Computed values

When SnSSe [P63mc] is calculated with DD-RSH-CAM, the calculated maximum bandgap in the neighbourhood of the Fermi energy is 1.717 eV and the calculated E_LUMO − E_HOMO is 1.717 eV. Measurements on SnSSe (alloy, P-3m1) find a band gap of 1.59 eV (nanostructure, diffuse reflectance).
We ran DD-r²SCANH on K at the Na position (K_Na) in Na2AgP [Cmcm] (on 1 of 16 sublattice sites) and found that its calculated maximum bandgap in the neighbourhood of the Fermi energy is 1.489 eV and its calculated E_LUMO − E_HOMO is 1.489 eV.
When the (11-20) surface of Ru3Ir [P-6m2] (d_slab = 5.4 Å) is calculated with DFT-r2SCAN, the work function φ is 4.61 eV.
When the (110) surface of LaScAgGa [F-43m] (d_slab = 10.1 Å) is calculated with DFT-r2SCAN, the work function φ is 3.10 eV.